hexagonal CaAuAs (P6_3/mmc), (10-10) in-plane biaxial strain of +1% / PET-OMat-S (machine-learned potential) / volume per atom 23 Å3/atom
rhombohedral Hf2Ti2C3N (R-3m), (0001) in-plane biaxial strain of +2% / RPBE / volume per atom 12 Å3/atom
rhombohedral Ti3NbN4 (R-3m), (0001) in-plane biaxial strain of +1.5% / PBEsol / volume per atom 10 Å3/atom
tetragonal Nd2Fe3CoSi4 (P-4m2) / PBE / volume per atom 16 Å3/atom
B2 AuCd, (001) in-plane biaxial strain of +2.4% / r²SCAN / volume per atom 19 Å3/atom [experimental value: unstrained AuCd (Pm-3m): volume 18.30 Å³/atom (diffraction)]
Al2TeS (R-3m) / r²SCAN / volume per atom 21 Å3/atom
Nb5MoN6 (P-6m2) / MACE-MPA-0 (machine-learned potential) / volume per atom 11 Å3/atom
rhombohedral ordered Hf0.5Zr0.5C (R-3m) / LDA / volume per atom 12 Å3/atom
PbCdS2 (Cm), -0.75% uniaxial strain along [001] / PBE / volume per atom 24 Å3/atom
monoclinic ScTaCl8 (P2), (001) in-plane biaxial strain of -1% / optB88-vdW / volume per atom 26 Å3/atom
monoclinic ordered W0.5Mo0.5PAs (Cm), (100) in-plane biaxial strain of -1% / r²SCAN / volume per atom 16 Å3/atom
orthorhombic Zr3S4 (Cmmm), (100) in-plane biaxial strain of +1.5% / PET-OMat-S (machine-learned potential) / volume per atom 20 Å3/atom
cubic Ti4CN3 (Pm-3m), pressure: 5 GPa / r²SCAN / volume per atom 9 Å3/atom
Ag (C2/m) / CHGNet 0.3.0 (machine-learned potential) / volume per atom 18 Å3/atom [experimental value: Ag (Fm-3m): volume 17.06 Å³/atom (diffraction)]
orthorhombic NbTi3Si4 (Pmmm) / PET-MAD-S 1.6 (machine-learned potential) / volume per atom 15 Å3/atom
tetragonal LiZnN (P4_2/mmc) / PET-OMat-S (machine-learned potential) / volume per atom 10 Å3/atom [experimental value: LiZnN (F-43m): volume 9.67 Å³/atom (diffraction)]